- GeSiCSn (R3m), +1% uniaxial strain along [0001]: MACE-MPA-0 (machine-learned potential) E(ε) − E(0) 0.794 meV atom⁻¹, uniaxial tensile stress (negative in compression) 1.333 GPa
- CdZnSSe (P3m1): GW (G0W0 from PBE) calculated lowest direct bandgap 1.946 eV; vs expt.: Cd0.5Zn0.5S0.5Se0.5 (wurtzite, P63mc): band gap 2.43 eV (film, 300 K, optical transmission)
- Nb₂AlC MAX phase, at 6 GPa: r2SCAN V/N 14 A^3/atom
- BaSrHfPbO6 (F-43m): PBE D_calc 7.702 g cm⁻³, average nearest-neighbour interatomic distance 2.267 Å, unit-cell edge length a 8.478 Å, mean Pb-site bond distance (CN = 6) 2.166 Å
- Sb₂V₂P₃Cl₃ (No. 25), at 0.5 GPa: AM05 V/N 22 A^3/atom
- SnIn₂S₂Te₂ (No. 119): PET-MAD-S 1.6 (machine-learned potential) V/N 28 A^3/atom
- K₆CTe (No. 187): PBE+D3 (remark: doubtful: it includes the strain energy of another functional's geometry) formation energy from the elements 0.2 eV/atom
- Ag₂HgSi (No. 216): PBEsol V/N 18 A^3/atom
- Pt₂Al₃ (No. 164), at 15 GPa: MACE-MPA-0 (machine-learned potential) V/N 15 A^3/atom
- CuCrTe₂ (No. 115): r2SCAN+rVV10 magnetization M 0.7 μ_B/atom
- BiYO₃ (No. 25), on the lattice of BiScO3: PBE+D3(BJ) average nearest-neighbour interatomic distance 2.205 Å, mean Y-site bond distance (CN = 6) 2.209 Å
- Li₂HCl (No. 166), +2% uniaxial strain along [1-100]: PBEsol (remark: without LO-TO splitting) highest phonon wavenumber at q = 0 (without LO–TO splitting) 744 1/cm
- IrNi₃CuAl₅ (No. 99): revTPSS density of electronic states g(E) within roughly 0.2 eV on either side of the Fermi level 0.309 states/eV per atom
- Ti₉Nb (No. 187), at 5 GPa: r2SCAN unit-cell edge length a 2.890 Å, cell length c 23.18 Å, D_calc 5.188 g cm⁻³, average nearest-neighbour interatomic distance 2.832 Å, shortest Nb–neighbor distance in the first coordination shell 2.890 Å, distance from Nb to its farthest first-shell neighbor 2.940 Å
- ordered Si₀.₅Ge₀.₂₅Sn₀.₂₅ (No. 160), +0.8% uniaxial strain along [1-100]: PBEsol V/N 24 A^3/atom
- Au₃Cd (No. 221), at 12 GPa: SCAN (remark: doubtful) average vF 11.39 10⁵ m/s
- β-CuCl: RPBE orientationally averaged effective hole mass (harmonic average) 1.083 m₀; vs expt.: CuCl (F-43m): hole mass 1.8 m_e (single crystal)
- InAl (Cmmm): optB86b-vdW formation energy from the elements 0.2 eV/atom
- Co2HfPt2 (I4/mmm): MACE-MPA-0 (machine-learned potential) V/N 16 A^3/atom
- δ3-MoN, -2% uniaxial strain along [1-100]: PBEsol (remark: doubtful: the cells may differ in a second way, such as a distortion that only some of them made, so their differences needn't come from the stated change) density of electronic states g(E) within roughly 0.4 eV on either side of the Fermi level 0.419 states/eV per atom, E(ε) − E(0) 6.586 meV atom⁻¹, uniaxial tensile stress (negative in compression) -9.969 GPa
- Sr₂OCl₂ (No. 65): SevenNet-0 (machine-learned potential) formation energy from the elements -2.5 eV/atom
- In₃GaAl₂N₆ (No. 156), -0.75% uniaxial strain along [1-100]: PET-MAD-S 1.6+D3(BJ) (machine-learned potential) V/N 13 A^3/atom
- WZrS₃Se (No. 156), -1.2% biaxial strain in the (0001) plane: PBE+D3(BJ) (remark: doubtful) density of electronic states g(E) within roughly 0.2 eV on either side of the Fermi level 0.229 states/eV per atom
- ZrVS₄, two-dimensional (2D) nanosheet: RPBE work function φ 6.0 eV